{"formula": "orthorhombic InS", "xc": "WC", "computed direct gap E_g,dir [eV]": 1.436, "experiment": "smallest direct gap = 2.58 eV (orthorhombic, single crystal, 10 K, optical absorption)"}
{"formula": "ordered Cs₀.₂₅K₀.₅Na₀.₂₅", "sg": "P4/mmm, No. 123", "xc": "PBEsol", "computed band-gap energy [eV]": 0.00}
{"formula": "MoTeSe", "sg": "C2/m, No. 12", "case": "2D form, 2-layer-thick film", "xc": "HSE06@PBE", "computed band-gap energy [eV]": 1.50}
{"formula": "ordered WS₁.₅Se₀.₅", "sg": "P3m1, No. 156", "case": "substitutional nitrogen on the sulfur site (N_S) (site 2 of 3), on 1 of 12 sublattice sites", "xc": "PBE+D3(BJ)", "computed occupied-unoccupied gap [eV]": 0.000}
{"formula": "AgLiCl₂", "sg": "Pmmn, No. 59", "xc": "PBEsol", "directional harmonic mean hole mass ⟨1/m_h*⟩⁻¹ [m_e]": 0.962, "G_VRH [GPa]": 12.66, "Young's modulus (Voigt–Reuss–Hill average) [GPa]": 34.60, "Γ-point frequency of the computational cell's topmost phonon branch [cm⁻¹]": 261.7, "Poisson's ratio (Voigt–Reuss–Hill average)": 0.366, "v_L (polycrystal) [km/s]": 3.801}
{"formula": "Ba2CaB2O6", "sg": "C2/m", "case": "(100) surface, 4.2 Å film", "xc": "PBE+D3(BJ)", "ionization potential (IP) [eV]": 3.19}
{"formula": "ordered Ta₀.₅Nb₀.₅WSe₃S", "sg": "Pm, No. 6", "xc": "PET-OMat-S (machine-learned potential)", "remark": "doubtful: it includes the strain energy of another functional's geometry", "energy of mixing ΔE_mix (reference states: TaNbW₂Se₈ and TaNbW₂S₈, both in space group Pmm2) [meV per atom]": -2.137}
{"formula": "NiFe₄ (1 1 0)", "sg": "I4/m, No. 87", "case": "thickness t = 13.3 Å", "xc": "PBEsol", "work function Φ [eV]": 4.17}
{"formula": "WNbGe₂Si₂ (0 1 0)", "sg": "Cm, No. 8", "case": "thickness t = 8.2 Å", "xc": "r2SCAN+rVV10", "remark": "doubtful: it includes the strain energy of another functional's geometry", "E_surf [J m⁻²]": 2.59}
{"formula": "Hf8C5", "sg": "R-3m", "case": "neutral C vacancy (site 3 of 3), 26-atom cell, C-rich", "xc": "PET-OMAD-S (machine-learned potential)", "E_f [eV]": 2.07}
{"formula": "Zr₂HfSeS₅", "case": "2D form", "xc": "PBE", "remark": "doubtful: it includes the strain energy of another functional's geometry", "enthalpy of mixing from the two-dimensional end members Hf₃SeS₅ and Zr₃SeS₅ of the same structure type [meV per atom]": 0.411}
{"formula": "delta-SnAu", "sg": "P6₃/mmc, No. 194", "case": "substitutional copper on the gold site (Cu_Au), dopant: Cu, 6.25%", "xc": "PBE", "density of electronic states g(E) within roughly 0.4 eV on either side of the Fermi level [states/eV per atom]": 0.344}
{"formula": "Pb₃SiGe₂C₆", "sg": "P31m, No. 157", "xc": "PET-MAD-S 1.6+D3(BJ) (machine-learned potential)", "bulk modulus [GPa]": 125}
{"formula": "WGeSi", "sg": "I4mm, No. 107", "case": "substitutional indium on the germanium site (In_Ge), on 1 of 9 sublattice sites", "xc": "r2SCAN", "density of electronic states g(E) within roughly 0.4 eV on either side of the Fermi level [states/eV per atom]": 0.185}
{"formula": "FeLi₃N₂", "sg": "C2/c, No. 15", "xc": "vdW-DF-cx", "density of electronic states g(E) within roughly 0.4 eV on either side of the Fermi level [states/eV per atom]": 0.386, "spin polarization near the Fermi level [%]": -27.16, "maximum spin magnetic moment on a single atom [μB]": 0.512}
{"formula": "ordered HgS₀.₅Se₀.₅ (11-20)", "sg": "P3m1, No. 156", "case": "thickness t = 6.4 Å", "xc": "PBE", "electron affinity (EA) [eV]": 4.35}
{"formula": "Ga2CS", "sg": "R3m", "case": "(11-20) surface, 3.5 Å film", "xc": "PBE", "E_surf [J m⁻²]": 0.75}
{"formula": "Cr3CoS4Br4", "case": "sheet", "xc": "PBEsol", "ionization potential (IP) [eV]": 5.76}
{"formula": "ordered Sn₀.₅Ge₀.₂₅Si₀.₂₅O₂", "sg": "Imm2, No. 44", "case": "substitutional bismuth on the tin site (Bi_Sn) (site 2 of 2), dopant: Bi, 25%", "xc": "r2SCAN+D3(BJ)", "computed largest spacing between adjacent energy levels near the Fermi level [eV]": 0.566, "computed occupied-unoccupied gap [eV]": 0.000}
{"formula": "scheelite-type NaO₄I (0 0 1)", "case": "thickness t = 11.7 Å", "xc": "PBE0@PBE", "electron affinity (EA) [eV]": 4.87}
{"formula": "ZnRh2O4", "sg": "Fd-3m", "xc": "PBE", "remark": "doubtful", "average electronic part of the relative permittivity": 8.919, "directionally averaged long-wavelength refractive index": 2.986}
{"formula": "Mo₃Nb₂ (1 0 0)", "sg": "C2/m, No. 12", "case": "thickness t = 6.5 Å", "xc": "r2SCAN+SOC", "density of electronic states g(E) within roughly 0.2 eV on either side of the Fermi level [states/eV per atom]": 1.121}
{"formula": "CoPd", "sg": "R-3m", "xc": "PET-OMat-S (machine-learned potential)", "average volume per atom [A^3/atom]": 13.4}
{"formula": "ordered Sc₀.₅In₀.₂₅Al₀.₂₅N (11-20)", "sg": "R-3m, No. 166", "case": "thickness t = 6.3 Å", "xc": "LDA", "electron affinity (EA) [eV]": 3.58}